[r2SCAN+rVV10] GeSSe (P3m1), sheet, 4 layers (remark: doubtful): valence band maximum below the vacuum level = 6.34 eV
[GGA-PBEsol] Li2ScInO4 (I-4m2, No. 119), (100) facet, 10.6 Å film: valence band maximum below the vacuum level = 5.33 eV
[GGA-PBEsol] CdSnO3 (Pnma), (001) surface, 8.2 Å film: valence band maximum below the vacuum level = 6.66 eV
[r²SCAN] GaAlO3 (Cc, No. 9), (010) facet, 11.2 Å film: valence band maximum below the vacuum level = 7.39 eV
[r²SCAN] CdCl2, sheet: valence band maximum below the vacuum level = 8.33 eV
[GGA-PBE] Cu2O (Pn-3m), (111) surface, 9.9 Å film: valence band maximum below the vacuum level = 4.85 eV [observed: ionisation energy 5.78 eV ((111) face, 90 K, 6 eV laser photoemission)]
[HSE] cubic BP, (110) facet, 6.4 Å film: valence band maximum below the vacuum level = 6.27 eV
[GGA-PBEsol] InGaSb2 (P3m1, No. 156), (11-20) facet, 6.7 Å film: valence band maximum below the vacuum level = 4.93 eV
[revPBE] MgHgZn2S4 (P3m1, No. 156), (11-20) facet, 9.8 Å film: valence band maximum below the vacuum level = 5.85 eV
[PBE0@PBE] GeSiO4 (Cmmm, No. 65), (010) facet, 9.2 Å film: valence band maximum below the vacuum level = 9.28 eV
[AM05] TiSnO4 (I-4m2, No. 119), (100) facet, 5.8 Å film: valence band maximum below the vacuum level = 6.32 eV
[GGA-PBEsol] Ba2PCl (R-3m, No. 166), (11-20) facet, 6.9 Å film: valence band maximum below the vacuum level = 2.91 eV
[GGA-PBEsol] AlN, (110) film, about 9 Å thick: valence band maximum below the vacuum level = 4.58 eV
[revPBE+D3(BJ)] Mg2HgZnO4 (Amm2, No. 38), (010) facet, 15.9 Å film: valence band maximum below the vacuum level = 5.38 eV
[HSE06@PBE] TlGaSe2 (I4/mcm), (100) surface, 7.8 Å film: valence band maximum below the vacuum level = 6.11 eV
[GGA-PBEsol] PdAs2 (Pa-3, No. 205), (001) facet, 6.0 Å film: valence band maximum below the vacuum level = 4.93 eV
[GGA-PBEsol] wurtzite GaAs, (10-10) facet, 13.9 Å film: valence band maximum below the vacuum level = 4.90 eV [observed: GaAs (F-43m): ionisation energy 5.5 eV (photoemission threshold)]
[GGA-PBE] alpha-Ge, (111) facet, 9.9 Å film, hydrogen-capped: valence band maximum below the vacuum level = 4.01 eV
[GGA-PBE] Sb2S3 (R-3m, No. 166), nanosheet, 3 layers: valence band maximum below the vacuum level = 5.52 eV
[PBEsol+D3(BJ)] InGaSe2 (R3m, No. 160), nanosheet, 3 layers (remark: doubtful): valence band maximum below the vacuum level = 5.09 eV
[GGA-PBE] SnSi3 (P3m1), (11-20) surface, 8.1 Å film, hydrogen-capped: valence band maximum below the vacuum level = 4.78 eV
[HSE06@PBE] zinc-blende GaP (F-43m, No. 216), (110) facet, 5.8 Å film: valence band maximum below the vacuum level = 5.81 eV [observed: ionisation energy 6.01 eV ((110) face)]
[r²SCAN] CdHgS2 (P3m1, No. 156), (11-20) facet, 6.3 Å film: valence band maximum below the vacuum level = 6.19 eV
[DFT-LDA] GaAl2P3 (Imm2), (010) surface, 5.8 Å film: valence band maximum below the vacuum level = 5.70 eV